First-principles data

Compound; Space group; System; Theory; Remark; Result; lab value
tin zinc fluoride Sn2ZnF6; Immm; -; PET-MAD-S 1.6 (machine-learned potential); without LO-TO splitting; top zone-centre optical mode 441 cm^-1; -
H2MnFeO4; Pmc21; at 4 GPa; r²SCAN; -; average volume per atom 8 A^3/atom; -
ordered InTe0.5Se0.5; -; isolated sheet, biaxial in-plane strain ε = +2.25%; PET-OMat-S (machine-learned potential); -; "total energy per atom referenced to zero strain 6.934 meV/atom; mean in-plane stress (σxx + σyy)/2 (negative in compression) 1.198 N/m"; -
ScBiSb2Se2Te4; -; sheet, +3% uniaxial strain along a shortest lattice vector; GGA-PBE; doubtful; valence band maximum below the vacuum level 5.5 eV; -
CeO; Fm-3m; -1.5% biaxial strain in the (111) plane; SevenNet-0 (machine-learned potential); without LO-TO splitting; top zone-centre optical mode 269 cm^-1; -
yttrium aluminum nitride Y2AlN3; P-3m1; 3 GPa; SevenNet-l3i5 (machine-learned potential); -; average volume per atom 13 A^3/atom; -
Cd-Zr-Ni-In compound CdZrNi2In; Cmmm; [001] axis strained uniaxially by -0.5%; MACE-MPA-0 (machine-learned potential); doubtful: it relaxed to a cell whose proportions differ from the given one's by over 8%; average volume per atom 17 A^3/atom; -
Hf2Zr2CN2; R3m; -; PW91; -; near-Fermi-level density of states (DOS, window half-width ≈ 0.2 eV) 0.410 states/eV per atom; -
L12 CoPd3; -; cell parameters taken from Pd3Ir; GGA-PBE; -; "largest on-site spin moment 2.093 Bohr magnetons; ν (Hill average) 0.324; longitudinal wave velocity of the polycrystalline aggregate 4.494 km s⁻¹; S-wave velocity of the polycrystalline material 2.292 km s⁻¹; elastic Debye temperature θD 310.0 K"; unstrained CoPd3 (phase not stated): ordered moment 2 μB (for Co, neutron diffraction)
ordered NiCl1.5Br0.5; C2/m; -; r²SCAN; -; "orientationally averaged effective hole mass (harmonic average) 1.014 m_0; largest on-site spin moment 1.568 Bohr magnetons"; -
Sc-Mo-Ga compound ScMoGa2; Pmm2; (001) in-plane biaxial strain of +2%; GGA-PBE; -; average volume per atom 18 A^3/atom; -
tungsten selenide WSe2; -; isolated sheet, uniaxially strained in-plane by +3%, normal to a shortest lattice vector; GFN1-xTB (tight binding); -; "total energy per atom referenced to zero strain 10.98 meV/atom; uniaxial stress (tension positive) 3.562 N/m"; -
yttrium tantalum oxide YTaO4; I-4m2; -; GW (G0W0 from PBEsol); -; computed Eg (direct) 4.721 eV; YTaO4 (C2/c): band gap 5.0 eV (transmittance)
GeNBr; -; isolated sheet; MS2; -; electron affinity 4.9 eV; -
tantalum tungsten boride TaWB2; R-3m; -; PET-OMAD-S (machine-learned potential); without LO-TO splitting; top zone-centre optical mode 689 cm^-1; -
SnHgSeTe; Pmm2; [001] axis strained uniaxially by -3%; r²SCAN; -; "near-Fermi-level density of states (DOS, window half-width ≈ 0.2 eV) 0.188 states/eV per atom; average vF 7.238 10⁵ m/s; total energy per atom referenced to zero strain 1.638 meV/atom; axial stress under uniaxial loading (tensile positive) -0.656 GPa"; -